First-principles data

Within r2SCAN meta-GGA, tetragonal AgGeInS4 in I-4, No. 82 is found to have a bulk modulus K of 34 GPa. tetragonal NbPtRhZn in I-4m2, No. 119 was studied in SevenNet-0 (machine-learned potential), where its bulk modulus K equals 188 GPa. Mg4AgAl in I422 was studied in DFT (PBEsol), where its bulk modulus K equals 53 GPa. orthorhombic NiSi2Y2Zn in Pmm2, No. 25 was studied in PET-OMat-S (machine-learned potential), where its bulk modulus K equals 92 GPa. Within DFT (PBEsol), tetragonal CHfN3Zr3 in P4mm, No. 99 is found to have a bulk modulus K of 264 GPa. Within DFT (PBEsol), In3AlPSb3 in R3m is found to have a bulk modulus K of 49 GPa. Measurements on GaN (P63mc) find a bulk modulus of 210 GPa (isotropic average of measured elastic constants). wurtzite GaN in P63mc, No. 186 was studied in DFT (PBEsol), where its bulk modulus K equals 188 GPa. Within PET-MAD-S 1.6 (machine-learned potential), orthorhombic ClF3K2Pd in Amm2, No. 38 is found to have a bulk modulus K of 24 GPa.